Formula  Symmetry  System  Theory  Remark  Result  observed
CaHfLa2O6  R-3  -  GGA-PBEsol  -  energy of formation -3.49 eV per atom  -
MgO3Zn2  P3m1  uniaxial [11-20] strain of +2.4%, laterally clamped  HSE  -  computed smallest direct gap 2.725 eV  MgO3Zn2 (alloy, P63mc): band gap = 3.99 eV (film, optical transmission)
AgS2Tl  Amm2  -  GGA-PBEsol  -  density of states within about 0.4 eV of the Fermi level 0.303 states/eV per atom  -
BaCa3O4  Cmmm  -  r²SCAN  doubtful  hole mass (harmonic mean over directions) 1.038 m_e  -
Au2Co2O6Te  C2/m  under biaxial strain of +3% in the (010) plane  HSE  -  largest spin moment on one atom 2.716 μB  -
S5SeSn2W  P3m1  -  HSEsol  -  computed band gap 0.00 eV  -
Li2MgNa2Te4Zn  Cm  uniaxial [010] strain of +3.6%, laterally clamped  r²SCAN+rVV10  -  hole mass (harmonic mean over directions) 0.583 m_e; energy relative to the unstrained cell 5.854 meV/atom; uniaxial stress, positive in tension 1.879 GPa  -
AlFe2O6Ti  P4/mmm  -  r²SCAN+SOC  -  density of states within about 0.2 eV of the Fermi level 0.540 states/eV per atom; largest spin moment on one atom 3.040 μB; largest orbital moment on one atom, in size 0.035 μB  -